First-principles data

hexagonal Zn4PdHf [#191], lithium incorporated on the zinc sublattice (LiZn), 1 in every 24 substituted
functional: HISS
electronic DOS in a window of about ±0.4 eV centered on the Fermi energy: 0.228 states/eV per atom

monoclinic Cr2ScTe4(001) surface [#12], d_slab = 18.4 Å
functional: GGA-PBEsol
average nearest-neighbour interatomic distance: 2.684 Å
vertical distance between the film's topmost and bottommost nuclei: 17.85 Å
min. internuclear distance: 2.558 Å

orthorhombic In6AgZnAu4Y4Ca2 [#44]
functional: r²SCAN
V/N: 23 A^3/atom

Y2Sc4InN7 [Imm2], neutral N vacancy (site 4 of 7), 28-atom cell, from the pure elements
functional: GGA-PBEsol
ΔEf: 3.6 eV

wurtzite InN [P63mc], Mn substituting for In, 4.17% Mn
functional: GGA-PBEsol
remark: doubtful: the moment doesn't fit the electron count, so bands are partly filled on this k-mesh
net μ_spin per cell: 3.75 Bohr magnetons
max. atomic spin moment ms: 2.868 Bohr magnetons

Ba2InSbSe5 [P21], Cl substituting for Se (next to 1 In and 2 Sb), 1 in 20
functional: BEEF-vdW
remark: doubtful: it includes the strain energy of another functional's geometry
ΔE_sub: -0.6 eV

rhombohedral CoCuS2(11-20) surface [#166], d_slab = 5.0 Å
functional: r2SCAN+rVV10
E_vac − EF: 5.3 eV

PtAg3Zn4 [P4/mmm], (110) surface, 10.2 Å film
functional: r2SCAN+SOC
calculated energy band gap: 0.0 eV

cubic cesium hexachloroselenate [#225], neutral cesium interstitial (Cs_i), 36 atoms per supercell, pure elements as reference
functional: MACE-MPA-0 (machine-learned potential)
ΔEf: -1.4 eV

tetragonal NbNaK2Se4(100) surface [#121], d_slab = 12.0 Å
functional: r²SCAN
E_vac − E_VBM: 5.9 eV

CuAu3Hf2, (110)-oriented film, ~7 Å thick
functional: GGA-PBEsol
electronic DOS in a window of about ±0.2 eV centered on the Fermi energy: 0.514 states/eV per atom

LaAu2ZnAl [I-4m2], (100) surface, 8.4 Å film
functional: GGA-PBEsol
calculated energy band gap: 0.0 eV

monoclinic AuAgPt8 [#10]
functional: r²SCAN
shear sound speed (polycrystalline): 1.648 km s⁻¹
θD from elastic constants: 222.0 K

AuBiO2 [P21/m], (001) surface, 11.8 Å film
functional: r²SCAN
E_vac − E_VBM: 4.9 eV

Mn5Ge3 [Im-3m]
functional: DFT-LDA
electronic DOS in a window of about ±0.4 eV centered on the Fermi energy: 1.109 states/eV per atom
DOS spin polarization near EF: -14.94 %
max. atomic spin moment ms: 2.193 Bohr magnetons
measured: Mn5Ge3 (hexagonal D8_8 Mn5Si3-type, P63/mcm): ordered moment = 2.6 μB (for Mn, magnetometry)

tetragonal silver zinc tin sulfide [#121]
functional: vdW-DF-cx
V/N: 23 A^3/atom

trigonal RhHfGe [#157], neutral germanium-on-hafnium antisite (GeHf), 27 atoms per supercell, pure elements as reference
functional: MACE-MPA-0 (machine-learned potential)
ΔEf: 2.5 eV

Sc2CoAl4Ge2 [I4/mmm], (100) surface, 4.0 Å film
functional: DFT-LDA
remark: doubtful: it includes the strain energy of another functional's geometry
specific surface energy: 1.7 J/m²

ScHfPd4Ga2 [P-6m2]
functional: HSE
electronic DOS in a window of about ±0.4 eV centered on the Fermi energy: 0.446 states/eV per atom

hexagonal lanthanum fluoride sulfide [#187], selenium incorporated on the fluorine sublattice (SeF), 1 in every 18 substituted
functional: SevenNet-l3i5 (machine-learned potential)
ΔE_sub: 6.5 eV

orthorhombic AlGa3In2As6 [#25], tin incorporated on the arsenic sublattice (SnAs) (site 4 of 4), 1 in every 12 substituted
functional: PET-OMat-S+D3(BJ) (machine-learned potential)
ΔE_sub: 1.1 eV

Pd2Se3 [R-3c], (0001) surface, 10.9 Å film
functional: OFR2
remark: doubtful: it includes the strain energy of another functional's geometry
specific surface energy: 0.2 J/m²

triclinic MgP2H10O10 [#2]
functional: HSE06+D3(BJ)
calculated max. energy gap near EF: 7.137 eV
calculated highest occupied to lowest unoccupied eigenvalue gap: 7.137 eV

tetragonal NiPt4Co(110) surface [#123], d_slab = 3.8 Å
functional: AM05
E_vac − EF: 5.4 eV